DFT results

1. Au₂AsPO₈ (space group C2): r²SCAN+D3(BJ) volume 14.2 Å³ per atom
2. Zn₅Be₃S₅Se₃ (space group P3m1): DFT-LDA energy of formation -0.84 eV per atom
3. AuPtLa₂ (space group P4/mmm): DFT (PBEsol) bulk modulus 85 GPa
4. NiPSe3 (space group C2/m), +3.6% biaxial strain in the (001) plane: HSE12s (remark: not the ground state) calculated band gap 2.09 eV [experimental value: unstrained NiPSe3 (C2/m): optical gap = 1.2 eV]
5. RbCsZn2P2 (space group P-3m1): DFT (PBEsol) volume 26.4 Å³ per atom
6. BeZn2SeTeS (space group Cm): OFR2 volume 21.2 Å³ per atom
7. H4FeO2Br2 (space group C2/m): HLE16 net moment 0.44 μB per atom
8. SnNiPd₂ (space group P4/mmm): MACE-MPA-0 (machine-learned potential) volume 15.4 Å³ per atom
9. Al₄V₂Hf (space group I4/mmm): r2SCAN meta-GGA volume 15.5 Å³ per atom
10. W₂S₃O₃ (space group C2/m): PET-MAD-S 1.6 (machine-learned potential) (remark: doubtful: the cell and its end members may not have kept one structure) energy of mixing from WO3 and WS3 in the P4/nmm structure 5.599 meV/atom
11. In₂AlIr₃Ru₃Zr₃ (space group Imm2): MACE-MPA-0 (machine-learned potential) transverse speed of sound in a polycrystal 2.557 km/s, elastic Debye temperature 333.9 K
12. Cd₂SrF₆ (space group P3̄1m): r²SCAN+D3(BJ) (remark: without LO-TO splitting) top optical phonon 418 cm⁻¹
13. In₅P₄Sb (space group I4̄m2), -2% (001) biaxial strain: r2SCAN meta-GGA energy relative to the unstrained cell 6.123 meV/atom, mean in-plane stress, positive in tension -1.823 GPa
14. Mo₂TaC (space group P6₃/mmc): MACE-MPA-0 (machine-learned potential) energy of formation -0.04 eV per atom
15. AgF (space group P63/mmc): HISS (remark: doubtful: it relaxed to a cell whose proportions differ from the given one's by over 8%) calculated band gap 2.45 eV [experimental value: AgF (Fm-3m): band gap = 2.8 eV (4.8 K)]
16. SnBi₂ZnO₆ (space group R3): evGW@r²SCAN calculated band gap 4.55 eV
17. Zn₂HgCdS₄ (space group R3m), -4.5% [112̄0] uniaxial strain, lateral dimensions fixed: DFT (PBEsol) calculated band gap 0.54 eV
18. stannic selenide (space group Fd3̄m): PET-OMat-S (machine-learned potential) (remark: doubtful: it includes the strain energy of another functional's geometry) energy relative to the octahedral (1T) structure -3.08 meV/atom
19. CuNb2Sb3 (space group P-4m2), +1.5% uniaxial strain along [001], other dimensions held: r2SCAN meta-GGA calculated band gap 0.00 eV
20. Ti₂Mg₂SrO₇ (space group Imm2), under 8 GPa pressure: r2SCAN meta-GGA calculated smallest direct gap 3.239 eV
21. Al₉RuMo₂ (space group P312): r²SCAN+SOC volume 14.9 Å³ per atom
22. BaSbAsBi (space group Cm): PET-OMat-S (machine-learned potential) transverse speed of sound in a polycrystal 1.157 km/s, elastic Debye temperature 118.1 K
23. AgPt (space group Fddd): vdW-DF3-opt1 volume 16.0 Å³ per atom
24. calcium metaniobate (space group C2/m), at the lattice parameters of SrNb₂O₆: HSE06 hybrid DFT calculated band gap 5.23 eV